DFT results

ZrPdCuIn in P42/mmc / MACE-MPA-0 (machine-learned potential) / shear modulus (VRH average) 46.90 GPa / VRH Young's modulus 124.9 GPa / second-order elastic constant C11 201.8 GPa / second-order elastic constant C12 62.22 GPa / second-order elastic constant C13 107.9 GPa / second-order elastic constant C33 156.0 GPa
Zr2MnZn in P4/mmm / MS1 / formation energy -0.26 eV per atom
stannic oxide in P42/nmc / GW (G0W0 from r2SCAN) / theoretical band gap 2.75 eV; vs expt.: SnO2 (rutile, P42/mnm): band gap 3.8 eV (powder, UV-vis-NIR diffuse reflectance)
Ta3Te in Pm-3n / HSE06 / mean atomic volume 18.2 Å³/atom